Ba2GeTe2Se2 (P21/m): theory against experiment

Volume. Calculations give 35.2 Å³/atom with MACE-MPA-0 (machine-learned potential), 34.67 Å³/atom with r2SCANh, 33.76 Å³/atom with r2SCAN+rVV10, 32.72 Å³/atom with DFT-PBEsol and 34.7 Å³/atom with DFT-r2SCAN. In the lab it is 33.13 Å³/atom (diffraction).